DFT results

EAM (force field) run on cubic W2MoCo (#225), ε_[111] = +1.6%, uniaxial finished: mean atomic volume = 15.1 Å^3/atom
EAM (force field) run on monoclinic FePtNi2 (#10), under biaxial strain of +2.25% in the (010) plane finished: mean atomic volume = 11.8 Å^3/atom
GGA-PBEsol run on SrNb2O6 (P4/mmm), +0.75% biaxial strain in the (001) plane finished: mean atomic volume = 13.8 Å^3/atom; vs experiment: unstrained SrNb2O6 (P21/c): volume 13.18 Å³/atom (diffraction)
GGA-PBEsol run on SnGe3Si12 (R3m), +0.75% biaxial strain in the (0001) plane finished: mean atomic volume = 21.5 Å^3/atom
GGA-PBEsol run on YNi2Si2 (I4/mmm) finished: mean atomic volume = 14.6 Å^3/atom; vs experiment: volume 14.97 Å³/atom (diffraction)
MACE-MPA-0 (machine-learned potential) run on tetragonal Ba3ZrTi2O9 (#99), under an applied pressure of 5 GPa finished: mean atomic volume = 13.5 Å^3/atom
PET-MAD-S 1.6 (machine-learned potential) run on hexagonal IrCoGe (#194) finished: mean atomic volume = 12.7 Å^3/atom
DFT-LDA run on rhombohedral antimony(III) telluride (Sb2Te3) (#166), under biaxial strain of +1.5% in the (0001) plane finished: mean atomic volume = 31.8 Å^3/atom; vs experiment: unstrained Sb2Te3 (R-3m): volume 31.97 Å³/atom (302 K, diffraction)
GGA-PBE run on tetragonal ordered AlAs0.5P0.5 (#115) finished: mean atomic volume = 22.1 Å^3/atom
GFN1-xTB (tight binding) run on monoclinic GeSi2N4 (#6), under biaxial strain of -3.6% in the (100) plane finished: mean atomic volume = 11.3 Å^3/atom
MACE-MPA-0 (machine-learned potential) run on Hg3S2Se (P3m1) finished: mean atomic volume = 28.4 Å^3/atom
GGA-PBEsol run on monoclinic Ag2CuSn (#11) finished: mean atomic volume = 16.8 Å^3/atom